[LDA] B4Nd in P4/mbm, No. 127: V/N = 10.3 Å³/atom; vs experiment: volume 10.56 Å³/atom (diffraction)
[r²SCAN] FeGeH6O6 in P1, No. 1: V/N = 7.5 Å³/atom
[GGA-PBE] KS4SiYb in P21, No. 4: V/N = 25.5 Å³/atom; vs experiment: volume 24.10 Å³/atom (298 K, diffraction)
[r2SCAN+D3] As2LiSn2 in R-3m, No. 166: V/N = 23.1 Å³/atom
[PBE+U] Y3Fe5O12 in Ia-3d: V/N = 12.2 Å³/atom; vs experiment: volume 11.79 Å³/atom (diffraction)
[vdW-DF-cx] hcp Ho in P63/mmc: V/N = 29.7 Å³/atom; vs experiment: volume 31.12 Å³/atom (diffraction)
[MS2] FeB-type SiTi: V/N = 14.7 Å³/atom
[LDA] ErAu in Pm-3m: V/N = 20.9 Å³/atom; vs experiment: volume 21.94 Å³/atom (diffraction)